{"compound": "tetragonal Nb3Si2", "space_group": "P4/mbm, #127", "system": "Ga at the Nb position (4-fold site), 1 in 18", "method": "SG4", "DOS near EF (about ±0.4 eV) [states/eV per atom]": 0.509}
{"compound": "monoclinic Ag2HgSnSSe3", "space_group": "Cm, #8", "system": "Au at the Hg position, 1 in 4", "method": "LDA", "remark": "doubtful: it includes the strain energy of another functional's geometry", "ΔE_sub [eV]": 1.20}
{"compound": "monoclinic Ga8PAs4Sb3", "space_group": "Cm, #8", "method": "HSE06", "theoretical widest gap in the density of states around EF [eV]": 0.650, "theoretical electronic gap between occupied and empty levels [eV]": 0.650}
{"compound": "Ba3ScTi2O9", "space_group": "P-3m1", "method": "PBEsol", "remark": "doubtful", "spin polarization P close to the Fermi level [%]": -14.00}
{"compound": "gamma-tungstic oxide", "system": "Se at the W position (site 2 of 2), 1 in 8", "method": "evGW0@r2SCAN", "remark": "doubtful: the k-mesh, or the interpolation on it, may be too coarse", "theoretical widest gap in the density of states around EF [eV]": 2.421, "theoretical electronic gap between occupied and empty levels [eV]": 2.421, "experiment": "undoped WO3 (P21/c): band gap = 2.6 eV (bulk)"}
{"compound": "cubic CaCu4In", "space_group": "F-43m, #216", "system": "Zr at the Ca position, 1 in 4", "method": "PBEsol", "DOS near EF (about ±0.4 eV) [states/eV per atom]": 0.358}
{"compound": "trigonal Co2AuCu3Sn6", "space_group": "P312, #149", "method": "HSE06", "DOS near EF (about ±0.4 eV) [states/eV per atom]": 0.324}
{"compound": "La3AgO6", "space_group": "P2/m", "method": "r2SCAN", "lowest photon energy hν with α ≥ 10 μm⁻¹ [eV]": 2.262, "R at 589 nm [%]": 22.71, "refractive index at a wavelength of 589 nm": 2.784, "extinction coefficient at 589 nm": 0.299, "refractive index at a wavelength of 193 nm": 2.451, "extinction coefficient at 193 nm": 1.020}
{"compound": "Zr3MoRu2Si3", "space_group": "Amm2", "method": "PBEsol", "DOS near EF (about ±0.4 eV) [states/eV per atom]": 0.388}
{"compound": "ZrAu2Al", "space_group": "P63/mmc", "system": "(10-10) surface, 11.5 Å film", "method": "r2SCAN", "surface energy [J/m^2]": 1.81}
{"compound": "GdTe3 (gadolinium tritelluride)", "system": "Br at the Te position (6-fold site) in a sheet, 1 in 24", "method": "r2SCAN", "remark": "doubtful", "work function Φ [eV]": 5.00}
{"compound": "V3W3Cr2", "system": "(010) film, about 8 Å thick ({110} on the underlying tetragonal axes), with Nb for the outermost V", "method": "HSE06", "theoretical E_gap [eV]": 0.00}
{"compound": "BaRu2As2", "system": "(101) film, about 8 Å thick (on the ordered crystal's own axes), with Sb for the outermost As", "method": "r2SCAN", "work function Φ [eV]": 4.43}
{"compound": "Ta2Nb3Pt", "space_group": "Cmmm", "method": "MACE-MPA-0 (machine-learned potential)", "remark": "doubtful: the cell and its end members may not have kept one structure", "ΔH_mix relative to Nb5Pt (Cmmm) and Ta5Pt (Cmmm) [meV/atom]": 19.91}
{"compound": "tetragonal PbTe3", "space_group": "P4/nmm, #129", "system": "Se at the Te position (next to 6 Te), 1 in 24", "method": "LDA", "remark": "doubtful: it includes the strain energy of another functional's geometry", "ΔE_sub [eV]": 0.18}
{"compound": "hexagonal In3P2As", "space_group": "P63mc, #186", "method": "SCAN0", "theoretical widest gap in the density of states around EF [eV]": 1.852, "theoretical electronic gap between occupied and empty levels [eV]": 1.852}
{"compound": "orthorhombic WMoS2Se2", "space_group": "Pmm2, #25", "system": "F at the S position (next to 1 Mo and 2 W), 1 in 8", "method": "r2SCAN+rVV10", "ΔE_sub [eV]": -0.28}
{"compound": "orthorhombic bismuth manganite", "method": "LDA", "total magnetic moment per atom [Bohr magnetons per atom]": 0.80, "experiment": "BiMnO3 (monoclinic perovskite, C2/c): saturation moment per atom = 0.78 μB (ceramic, 5 K, magnetization)"}
{"compound": "rhombohedral In4PAs3", "space_group": "R-3m, #166", "system": "neutral As vacancy (site 2 of 2), 32-atom cell, from the pure elements", "method": "PET-OMat-S (machine-learned potential)", "defect formation enthalpy ΔHf [eV]": -0.04}
{"compound": "monoclinic Ca4AlGa3As4O4", "space_group": "Cm, #8", "method": "PBEsol", "effective mass of electrons [mₑ]": 0.30}
{"compound": "trigonal WTi5C4Si2", "space_group": "P3m1, #156", "system": "neutral Si vacancy (next to 3 Ti and 3 W), 48-atom cell, from the pure elements", "method": "HSE06", "remark": "doubtful: it includes the strain energy of another functional's geometry", "defect formation enthalpy ΔHf [eV]": 2.07}
{"compound": "orthorhombic TaNbMo2S8", "space_group": "Pmm2, #25", "system": "Bi at the Nb position, 1 in 4", "method": "BEEF-vdW", "ΔE_sub [eV]": 4.45}
{"compound": "orthorhombic RbAg2Cl3", "space_group": "Immm, #71", "method": "MACE-MPA-0+D3(BJ) (machine-learned potential)", "E_f [eV per atom]": -1.09}
{"compound": "orthorhombic TlI3 (thallium(I) triiodide)", "space_group": "Pnma, #62", "system": "(010)-oriented surface, 9.3 Å film", "method": "PBEsol", "EA [eV]": 4.53}
{"compound": "rhombohedral Nb6Ru7", "space_group": "R-3m, #166", "system": "(10-11)-oriented surface, 4.4 Å film", "method": "HSE06", "work function Φ [eV]": 3.95}
{"compound": "monoclinic Na6MgSn2", "space_group": "C2/m, #12", "method": "LDA", "DOS near EF (about ±0.2 eV) [states/eV per atom]": 0.128}
{"compound": "Sc3HfCu2", "space_group": "P4/mmm", "system": "(110) surface, 9.0 Å film", "method": "PBEsol", "work function Φ [eV]": 3.47}
{"compound": "trigonal MgAu2AgAl2", "space_group": "P-3m1, #164", "system": "(10-10)-oriented surface, 11.6 Å film", "method": "r2SCAN", "surface energy [J/m^2]": 1.20}
{"compound": "tetragonal MoCu5", "space_group": "P4/mmm, #123", "method": "MACE-MPA-0 (machine-learned potential)", "V/N [Å³/atom]": 12.7}
{"compound": "BaIrP", "space_group": "Cmce", "system": "(110) surface, 9.1 Å film", "method": "r2SCAN", "remark": "doubtful", "work function Φ [eV]": 2.85}
{"compound": "PdF4 (palladium tetrafluoride)", "system": "sheet", "method": "HISS", "theoretical widest gap in the density of states around EF [eV]": 1.802, "theoretical electronic gap between occupied and empty levels [eV]": 1.802}
{"compound": "Au7AgGa2Sb2", "space_group": "I4/mmm", "system": "neutral Au vacancy (6-fold site), 24-atom cell", "method": "HSE06", "DOS near EF (about ±0.4 eV) [states/eV per atom]": 0.351}